Calculated properties

compound; space group; method; remark; largest atomic spin magnetic moment [μ_B]; experiment
Ba2LaRuO6; P-1; AM05; not the ground state; 1.947; ordered moment = 1.96 μB (powder, for Ru, neutron diffraction)